Calculated properties

Calculations on CoLi5O4 in Aea2 with DFT (r2SCAN) yield a net moment of 0.40 μB/atom.

With PET-OMat-S (machine-learned potential), we obtain for SrFeOS in Pmmm (remark: doubtful: it relaxed to a cell whose proportions differ from the given one's by over 8%) a volume of 20.2 Å³/atom.

Calculations on Zr4Hf3N7 in Immm with PET-MAD-S 1.6 (machine-learned potential) yield a lowest optical phonon at the zone centre (negative if imaginary) of 75.15 cm⁻¹.

Calculations on Al2Ga5SbAs6 in R3m (at a pressure of 6 GPa) with DFT (PBEsol) (remark: doubtful: the gap is so narrow that the bands may be crossed or inverted) yield a theoretical band gap of 0.11 eV.

Calculations on InSbSeTe2 in Imm2 (on the lattice of BiSbSeTe2) with DFT (PBE) yield a density of states within about 0.2 eV of the Fermi level of 0.545 states/eV per atom.

Calculations on NbTaLiAgO6 in R3 (under uniaxial strain of -1% in the [0001] direction) with DFT (PBE) (remark: doubtful) yield a hole mass (harmonic mean over directions) of 1.886 m_e.

Calculations on a sheet of AlOCl with DFT (PBEsol) yield an electron affinity of 1.92 eV.

Calculations on MoPt2-type Pt2V in Immm ((100) plane strained biaxially by -1.2%) with DFT (PBE) yield a volume of 14.5 Å³/atom. In experiments on unstrained Pt2V (Immm), the volume is 14.39 Å³/atom (diffraction).

Calculations on Mo5B2Si in I4/mcm (+2.4% biaxial strain in the (001) plane) with DFT (PBE) yield a density of states within about 0.4 eV of the Fermi level of 0.648 states/eV per atom.

With GW (G0W0@PBE), we obtain for CaCd2P2 in P-3m1 (+1.6% uniaxial strain along [11-20]) a theoretical band gap of 1.35 eV. Experimentally, unstrained CaCd2P2 (P-3m1) has a band gap of 1.58 eV (powder, photoluminescence).

Calculations on YInSiMoS8 in I-4m2 with DFT-LDA yield a theoretical band gap of 0.00 eV.

Calculations on W3MoO12 in Pmm2 (+1.6% biaxial strain in the (001) plane) with DFT (PBEsol) yield a mean in-plane stress, positive in tension of 7.092 GPa.